Computed values

| compound | symmetry | case | method | remark | result | experiment |
|---|---|---|---|---|---|---|
| rocksalt ScN(001) slab | - | 11.2 Å slab | vdW-DF2 | doubtful: it includes the strain energy of another functional's geometry | surface energy per unit area 1.1 J m-2 | - |
| Pd2Se3S | P21, #4 | Bi on the Se site (Bi_Se) (site 3 of 3), 16.7% Bi doping | RPBE | - | density of states N(E) averaged over approximately EF ± 0.4 eV 0.449 states/eV per atom | - |
| YLaSiGeO7 | P1, #1 | - | DFT-r2SCAN | - | calculated bandgap 5.0 eV | - |
| chalcopyrite CuInSe2 | I-42d, #122 | - | PET-OMAD-S (machine-learned potential) | - | elastic stiffness c44 29.91 GPa; Poisson's ratio (Hill) 0.350; vL (polycrystal) 3.871 km s⁻¹; transverse acoustic velocity vT in polycrystalline form 1.857 km s⁻¹; Debye characteristic temperature from elastic data 215.3 K | Poisson's ratio = 0.35 (polycrystal, 295 K, from pulse-echo speeds of sound), longitudinal speed of sound = 4.143 km/s (polycrystal, 295 K, ultrasonic pulse-echo), transverse speed of sound = 1.982 km/s (polycrystal, 295 K, ultrasonic pulse-echo), Debye temperature = 218 K (chalcopyrite) |